DFT results

Calculations on HfCuIn in #194 with r2SCAN yield a D_calc of 10.89 g/cm3, a mean distance to the closest neighbouring atom of 2.745 Å, an a-axis lattice constant of 4.510 Å, a c-axis length of 6.180 Å and a mean bond length between the Cu site and its 11 nearest neighbours of 2.923 Å.

Calculations on Cu2AgNi3O6 in #12 with PBEsol+SOC yield a net magnetization of 0.2 μB per atom.

With PBEsol+DMFT, we obtain for TiO in P-62m a maximum long-time d-shell magnetic moment in the paramagnetic phase of 0.080 μB, a largest instantaneous d-electron local moment of 1.476 μB and a ratio of the quasiparticle effective mass to the band mass of 1.214.

Calculations on CaIn2Te4 in #66 with r2SCAN yield a volume of 35 Å³/atom.

Calculations on A15 V3Ir (+3% uniaxial strain along [001], other dimensions held) with SevenNet-0 (machine-learned potential) yield a strain energy per atom of 8.387 meV per atom and a uniaxial stress σ (positive in tension) of 6.396 GPa.

Calculations on rock-salt PbSe in #225 (-2.4% uniaxial strain along [111]) with r2SCAN yield a strain energy per atom of 2.559 meV per atom and a uniaxial stress σ (positive in tension) of -1.130 GPa.

Calculations on Sr2MnO3 in Immm with LDA (remark: doubtful: it includes the strain energy of another functional's geometry) yield an E_form of -2.8 eV atom⁻¹.

Calculations on ZrAu5Sb in #123 with PBEsol yield an elastic tensor component C33 of 164.4 GPa, an elastic tensor component C44 of 39.28 GPa, a Poisson's ratio (Voigt–Reuss–Hill average) of 0.399, an isotropic aggregate VP of 3.305 km/s, a vt (polycrystal) of 1.357 km/s and a Debye temperature (elastic) of 168.7 K.

Calculations on SrZn2N2 in #164 with RPA@r²SCAN yield an E_form of -0.4 eV atom⁻¹.

Calculations on Zn3In3As2PTe3 in Cm with BLYP+D3 (remark: doubtful: the gap is so narrow that the bands may be inverted) yield a directionally averaged hole effective mass (harmonic mean) of 0.278 mₑ.

In the lab, YNbO4 (C2/c) shows a volume of 12.36 Å³/atom (diffraction). Calculations on YNbO4 in #13 with r2SCAN yield a volume of 12 Å³/atom.

Calculations on ZrSn2Te6 in P-31m with LDA (remark: without LO-TO splitting) yield a highest-frequency Γ mode without LO–TO splitting of 188 cm-1.